First-principles data

## ordered Cs₀.₅Rb₀.₅K₀.₂₅Na₀.₇₅S (Fmm2, orthorhombic)
DFT-r2SCAN results
hole mass (harmonic mean over directions): 1.898 m_e
highest zone-centre vibration of the computed cell: 214.3 cm⁻¹
energy of mixing from CsRbNa2S2 and CsRbK2S2 in the P4mm structure: 14.74 meV/atom

## NiO (R-3m), -3% uniaxial strain along [1-100]
PET-OMat-S (machine-learned potential) results
volume: 9.3 Å³ per atom
experiment: unstrained NiO (Fm-3m): volume 9.08 Å³/atom (diffraction)

## NiCu₃Ag₂ (P3̄m1, trigonal)
DFT (LDA) results
formation energy: 0.14 eV per atom

## CaAu₂AlS₄ (I4̄2m, tetragonal)
v2-sregTM results
density of states within about 0.2 eV of the Fermi level: 0.272 states/eV per atom